DFT results

## wolframite-type GaTaO4 [P2/c], Na substituting for Ga, 1 in 4
PBEsol results
theoretical widest gap near the Fermi level: 3.585 eV
theoretical gap between filled and empty levels: 0.000 eV
measured: undoped GaTaO4 (P2/c): band gap = 4.61 eV (powder, diffuse reflectance)

## AgH4WNS4 [I-4, #82]
r2SCAN+D3(BJ) results
theoretical widest gap near the Fermi level: 1.850 eV
theoretical gap between filled and empty levels: 1.850 eV

## AcYTl2Se4 [P2/m], neutral Tl-on-Ac antisite, 32-atom cell
r2SCAN results
theoretical widest gap near the Fermi level: 1.433 eV
theoretical gap between filled and empty levels: 0.000 eV

## sodium lithium thallium chloride (Na2LiTlCl6) [R3, #146], neutral antisite Li on the Tl sublattice (Li(Tl)), 40-atom supercell
DD-r2SCANH results
remark: doubtful
theoretical widest gap near the Fermi level: 4.769 eV

## Cd7Se5Te2 [I-4m2, #119], neutral vacant Cd site (Va(Cd)) (site 4 of 4), 28-atom supercell
HISS results
theoretical widest gap near the Fermi level: 1.816 eV
theoretical gap between filled and empty levels: 1.816 eV

## Ba2InO3Br [P4/nmm, #129], neutral vacant O site (Va(O)) (next to 1 In), 28-atom supercell
PBEsol results
theoretical widest gap near the Fermi level: 0.312 eV
theoretical gap between filled and empty levels: 0.312 eV

## KAgSiF6 [P312, #149], neutral interstitial O atom (O(i)), 27-atom supercell
rSCAN results
theoretical widest gap near the Fermi level: 2.831 eV
theoretical gap between filled and empty levels: 0.000 eV

## Bi3SbO7 [P-1]
HSE12s results
theoretical widest gap near the Fermi level: 3.742 eV
theoretical gap between filled and empty levels: 3.742 eV
measured: band gap = 2.71 eV (powder, UV-vis diffuse reflectance)